Simulation summary

We ran r2SCAN+D3(BJ)-ATM on neutral Vac_Cu in Pd6CuGa (P4/mmm, #123) (32-atom cell, from the pure elements) and found that its energy of formation is 1.5 eV.

We ran HSE06 on Ca4Bi4O8IBr3 (Cm) (remark: doubtful: it includes the strain energy of another functional's geometry) and found that its ΔE_mix vs. Cmcm CaBiO2I and Cmcm CaBiO2Br is 2.657 meV atom⁻¹.

We ran MACE-MPA-0 (machine-learned potential) on TiVRhGa (F-43m) and found that its lowest Γ-point phonon frequency excluding acoustic modes (imaginary reported as negative) is 189.6 1/cm.

We ran r2SCAN on neutral Nb_Ta in TaNbIn (I4mm, #107) (27-atom cell) and found that its average outward displacement of the defect's nearest neighbors is 0.001 angstrom and its largest host-atom relaxation distance is 0.006 angstrom.

We ran r2SCAN on YScAgCu (P4mm) and found that its length of lattice vector a is 3.408 angstrom and its c is 6.980 angstrom.

We ran LDA on S substituting for As in Cs2GeAs2 (Ibam) (1 in 12) and found that its calculated occupied-unoccupied gap is 0.026 eV.

When neutral Vac_O (site 6 of 6) in Mg3InAlO6 (R3m, #160) (33-atom cell) is calculated with HSE06, the calculated largest gap near E_F is 2.395 eV and the calculated occupied-unoccupied gap is 2.395 eV.

We ran HSE06 on Pd_Pt (12-fold site) in SrPt3P (C2/m, #12) (1 in 18) and found that its electronic density of states near the Fermi level (within about 0.4 eV) is 0.297 states/eV per atom.

When neutral Vac_K (5-fold site) in K4ThO4 (C2/m, #12) (27-atom cell, from the pure elements) is calculated with HSE06 (remark: doubtful: it includes the strain energy of another functional's geometry), the energy of formation is 3.2 eV.

Experimentally, Cu3PSe4 (Pmn21) has a band gap of 1.35 eV (optical band gap). We ran GW (G0W0 from HSE06) on enargite-type Cu3PSe4 and found that its calculated largest gap near E_F is 0.890 eV and its calculated occupied-unoccupied gap is 0.890 eV.

When the (001) surface of Pd4Cu3In2 (C2/m) (15.9 Å film) is calculated with r2SCAN+SOC (remark: doubtful: it includes the strain energy of another functional's geometry), the specific surface energy is 1.5 J m⁻².

When Ti_Al (next to 1 N) in Al6C3N2 (R-3m, #166) (1 in 24) is calculated with r2SCAN+D3(BJ)-ATM (remark: doubtful: the moment doesn't fit the electron count, so bands are partly filled on this k-mesh), the total spin moment per cell is 1.25 μB and the maximum atom-resolved spin moment is 0.608 μB.